HISS gives ZnRuTiHf (space group I4/mmm) a mean atomic volume of 16.0 Å³/atom.

r2SCAN gives GaZnIr (space group P-62m) a mean atomic volume of 14.6 Å³/atom.

r²SCAN-L predicts that Ca3S2Se (space group Immm) has a mean atomic volume of 23.7 Å³/atom.

MACE-MPA-0 (machine-learned potential) predicts that Ni4Nb (space group I4/m) has a mean atomic volume of 12.2 Å³/atom.

PBEsol gives LiHfIrGe (space group F-43m) a mean atomic volume of 14.9 Å³/atom.

PBEsol predicts that Cd2ZnS2Se (space group P1) has a mean atomic volume of 21.0 Å³/atom.

r2SCAN gives SrGeV2O8 (space group C2/m) a mean atomic volume of 13.7 Å³/atom.

PBEsol gives GeSi5 (space group P2/m) a mean atomic volume of 20.5 Å³/atom.

Experiment gives unstrained Ca3AuN (Pm-3m) a volume of 22.42 Å³/atom (diffraction). optB88-vdW predicts that Ca3AuN (space group Pm-3m) (+1.2% uniaxial strain along [001]) has a mean atomic volume of 22.2 Å³/atom.

Experimentally, unstrained CuGeO3 (Pmma) has a volume of 11.98 Å³/atom (diffraction). HSE06+D3(BJ) predicts that orthorhombic CuGeO3 (space group Pmma) (-0.5% [010] uniaxial strain) (remark: not the ground state) has a mean atomic volume of 11.7 Å³/atom.

r2SCAN gives ZnHgS2 (space group Pmn21) (+1.5% biaxial strain in the (001) plane) a mean atomic volume of 23.7 Å³/atom.

Experiment gives unstrained MgAu (Pm-3m) a volume of 17.48 Å³/atom (diffraction). HSE06 gives B2 MgAu (space group Pm-3m) ((001) plane strained biaxially by +2.25%) (remark: doubtful: the k-mesh, or the interpolation on it, may be too coarse) a mean atomic volume of 18.1 Å³/atom.